In2GaAlO6 (space group R3) was studied in r2SCAN (remark: doubtful: it includes the strain energy of another functional's geometry), where its formation enthalpy equals -2.25 eV/atom.
Measurements on Li2Se (Fm-3m) find a formation enthalpy of -442.3 kJ/mol (calorimetry). Within PW91, lithium selenide (Li$_2$Se) (space group Fm$\bar{3}$m) is found to have a formation enthalpy of -1.32 eV/atom.
Hg$_6$SSe$_5$ (space group Cm) was studied in PET-OMAD-S+D3(BJ) (machine-learned potential), where its formation enthalpy equals -0.14 eV/atom.
Within optB88-vdW, WS3 (space group P6/mmm) (remark: doubtful: it includes the strain energy of another functional's geometry) is found to have a formation enthalpy of -0.19 eV/atom.